Calculated properties

| crystal | space group | case | lab value | theory | atomic volume [A^3/atom] |
|---|---|---|---|---|---|
| BaMgSe2 | Pmmn | - | - | DFT-PBEsol | 28 |
| CuHg2GaTe2SeS | P1 | - | - | DFT-HSE06 | 27 |
| KBiSe2 | R3m | at 1.5 GPa | KBiSe2 (R-3m) at ambient pressure: volume 30.22 Å³/atom (298 K, diffraction) | DFT-PBEsol | 29 |
| NbVMo2 | P4/mmm | - | - | OFR2 | 15 |
| BeHg3S2Se2 | Fmm2 | -1% biaxial strain in the (001) plane | - | DFT-PBEsol | 23 |
| MoNi6Al | P4/mmm | - | - | EAM (force field) | 12 |
| PtS2 | R-3m | -3.6% biaxial strain in the (0001) plane | unstrained PtS2 (P-3m1): volume 18.26 Å³/atom (diffraction) | rev-vdW-DF2 | 19 |
| CrSe2 | P-3m1 | - | - | r2SCAN+rVV10 | 20 |
| chalcopyrite CuGaSe2 | I-42d | +0.5% biaxial strain in the (100) plane | unstrained CuGaSe2 (I-42d): volume 21.76 Å³/atom (293 K, diffraction) | DFT-PBEsol | 22 |
| Re3Si4 | I4/mmm | - | - | HISS+SOC | 13 |
| Y4LaAl5 | P4/mmm | - | - | DFT-HSE06 | 24 |
| Mo4S3SeTe4 | P3m1 | - | - | BEEF-vdW | 23 |